DFT results

r2SCAN+U run on Sr3Co2O6 (C2/c) finished: volume = 13.6 Å³/atom
r2SCAN+rVV10 run on Ra2BiO3I (P21/m) finished: volume = 27.4 Å³/atom
r²SCAN run on Sc2AlGe2 (C2/m) finished: volume = 18.4 Å³/atom
r²SCAN run on V2NiC2 (I4/mmm) finished: volume = 9.6 Å³/atom
r²SCAN run on La2Pd3Si5 (Ibam) finished: volume = 18.1 Å³/atom
r²SCAN run on NaFe3O2N2 (Pc) finished: volume = 12.1 Å³/atom
r²SCAN run on LiAlAsCl7 (P63mc) finished: volume = 29.2 Å³/atom
GGA-PBE run on Ti7Sb (Pm-3) finished: volume = 17.7 Å³/atom
r²SCAN run on RbLi2As (Pmmn) finished: volume = 25.1 Å³/atom
r2SCAN+rVV10 run on ordered Rb0.5K1.5PtC2 (P-3m1) finished: volume = 23.9 Å³/atom
r2SCAN+rVV10 run on Na3LaZnS4 (R3m) finished: volume = 22.3 Å³/atom
GGA-PBE run on LuNi2Al5 (Immm) finished: volume = 16.1 Å³/atom
r²SCAN run on UNS (P4/nmm) finished: volume = 15.9 Å³/atom
r²SCAN run on Cs2KTiF6 (I4/mmm) finished: volume = 18.8 Å³/atom; vs measured: Cs2KTiF6 (Fm-3m): volume = 18.93 Å³/atom (diffraction)
r²SCAN run on SrSm2Al2O7 (I4/mmm) finished: volume = 11.4 Å³/atom
r2SCANh run on SrMg2P2 (P-3m1) finished: volume = 23.1 Å³/atom